Formula  Space group  System  Theory  Remark  Result  expt.
C3 Hf1 Ta2  Immm  -  r²SCAN  -  electronic density of states near the Fermi level (within about 0.2 eV) 0.262 states/eV per atom; orientationally averaged unscreened plasma frequency 6.823 eV; (ρλ)_avg over directions 9.512 10⁻¹⁶ Ω m²  -
Ir1 Mg3 Sc4  P4/mmm  -  r²SCAN  -  spin polarization ratio near the Fermi energy 9.22 %  -
As1 La2 Te1  R-3m  biaxial ε∥ = -1%, (11-20) plane  r2SCAN+SOC  -  theoretical band gap 0.0 eV  -
Cd1 F6 Pb1  R-3  cell parameters taken from MgPbF6  G0W0+BSE  -  binding energy of the lowest zero-momentum exciton 1.176 eV; index of refraction at 589 nm (excitons included) 1.607  -
Fe  Fm-3m  7.5 GPa  vdW-DF2  doubtful  electronic density of states near the Fermi level (within about 0.2 eV) 1.841 states/eV per atom; ⟨vF⟩ 3.474 10⁵ m/s  -
Sn3Ge2C  I-4m2  -  r²SCAN  -  frequency of the lowest Γ-point optical mode (negative values denote imaginary frequencies) 51.99 cm⁻¹  -
paramontroseite VO2  -  biaxial ε∥ = +2%, (001) plane  MACE-MPA-0 (machine-learned potential)  doubtful: it relaxed to a cell whose proportions differ from the given one's by over 8%  mean atomic volume 12 Å3/atom  unstrained VO2 (Pnma): volume 11.21 Å³/atom (diffraction)
B2 Se1 Sn1 V4  P-6m2  -  PBEsol  without LO-TO splitting  top zone-centre optical mode 673 cm⁻¹  -
La3O4At  P4/mmm  -  PET-MAD-S 1.6 (machine-learned potential)  -  mean atomic volume 21 Å3/atom  -
Li2 Mg2 Sn1 Te4  C2/m  -  PBEsol  -  mean atomic volume 29 Å3/atom  -
Al1 Ta1  Cmmm  -  LDA  -  formation energy from the elements -0.2 eV/atom  Al1 Ta1 (phase not stated): formation enthalpy -19.2 kcal/mol (298 K)
rock-salt InSe  -  uniaxially strained by +1% along [001]  PBEsol  -  mean atomic volume 25 Å3/atom  -
GaAl3P3As  Pm  -  HSE06  -  highest phonon frequency at q = 0 for the cell used in the calculation 437.7 cm⁻¹  -
Ag1 Ni1 Zn2  P4/mmm  cell parameters taken from RhNiZn2  r²SCAN  -  electronic density of states near the Fermi level (within about 0.2 eV) 0.392 states/eV per atom; ⟨vF⟩ 7.692 10⁵ m/s; max. atomic spin moment ms 0.000 Bohr magnetons; orientationally averaged unscreened plasma frequency 7.484 eV; in-plane Drude plasma frequency 7.691 eV; Drude ħω_p (c-axis component) 7.053 eV  -
La4O4TeS  Cmmm  -0.8% biaxial strain in the (100) plane  PBEsol  -  frequency of the lowest Γ-point optical mode (negative values denote imaginary frequencies) 50.76 cm⁻¹; average electronic part of the relative permittivity 6.427; mean long-wavelength refractive index 2.535  -
Al2 As1 Ga1 In2 N4  Imm2  -  PBEsol  -  formation energy from the elements -0.5 eV/atom  -